DFT results

Calculations on MoCr4 (I4/m) with r²SCAN yield a shear modulus of 113 GPa and a Young's modulus of 260 GPa.
With r²SCAN, we obtain for Ag₃CuIn (Pnma) a magnetic moment of 0.00 μB per atom.
Calculations on a (201)-oriented GeO₂ surface (C2/m) with r²SCAN+U yield an adsorption energy of NH3 on a metal or metalloid ion of -1.62 eV.
Calculations on interstitial Cu in FeGa (R-3m) with r²SCAN yield a binding energy of one added Cu atom of -1.24 eV, a volume that one added Cu atom takes up of 14.1 Å³ and a change of the cell's net moment with one Cu atom added of -0.25 μB.
With r²SCAN, we obtain for CrGd₈Lu₇O₂₄ (P1̄) a density of 9.03 g/cm³, an energy above competing phases of 54 meV/atom and a cohesive energy of 7.01 eV/atom.
With r²SCAN+U, we obtain for the (001) surface of Fe2GeO4 (Fd-3m) an adsorption energy of H on an anion of -1.31 eV.
With r²SCAN+rVV10, we obtain for the (001) surface of Ag2CdSiTe4 (I-42m) a semilocal electron affinity of 4.15 eV and a semilocal ionisation energy of 4.81 eV.
With r²SCAN, we obtain for a (041)-oriented CTaV₂ surface (Cmcm) a work function of 3.96 eV.
With r²SCAN+U, we obtain for Cu₈O₂₄PdSr₁₅ (C2) a volume of 14.3 Å³ per atom.
With G0W0 with spin-orbit coupling, we obtain for BiOS (I4/mmm) a calculated band gap of 1.04 eV.
Calculations on O₈TlV₃ (P2₁/m) with HSE06 yield a calculated least direct gap of 2.86 eV.
Calculations on a (201)-oriented Nb₃Ru₄Zn surface (P4/mmm) with r²SCAN yield a surface energy of 2.56 J/m².
Calculations on olivine GeMn₂O₄ with r²SCAN yield a magnetic moment of 0.00 μB per atom.
Calculations on Al₁₆Ga₈In₇MoO₄₈ (C2) with HSE06 yield a calculated band gap of 2.21 eV.
With r²SCAN, we obtain for a (201̄)-oriented GeO₅Y₂ surface (C2/c) (against: InP) a semilocal ionisation energy of 6.86 eV and a semilocal electron affinity of 2.16 eV.
With r²SCAN, we obtain for ScWB4 (Immm) a volume of 9.1 Å³ per atom.
With r²SCAN, we obtain for a (101)-oriented Cu₂Ga₂STe₃ surface (C2) (remark: on (101), C next to Ga, H to S) an energy of CH4's fragments side by side in r2SCAN of 1.09 eV.
Calculations on a neutral Cu vacancy in CaCu3Se3 (R-3) (Cu-rich) with r²SCAN yield a formation energy of 0.71 eV.
With r²SCAN, we obtain for a (100)-oriented AsRuTe surface (P2₁/c) a surface energy of 0.87 J/m².
With r²SCAN+U, at the ground state's structure, we obtain for I₅PSr₄ (C2/m) an estimated depth of Ce³⁺'s 5d level below the conduction band of 0.83 eV.
With HSE06, we obtain for GaI₃O₉ (P6₃) a calculated least direct gap of 4.96 eV. Measurements on GaI3O9 (P63) find an optical gap of 3.94 eV (at an unstated temperature, by optical measurement).
Calculations on Nb2VC2 (R-3m) with r²SCAN yield a formation energy of -0.56 eV per atom.
Calculations on MoPd₃ (R3̄m) with r²SCAN yield a formation energy of -0.03 eV per atom.
Calculations on Ca₂CoMoO₆ (C2/m) with r²SCAN+U yield a bulk modulus of 153 GPa.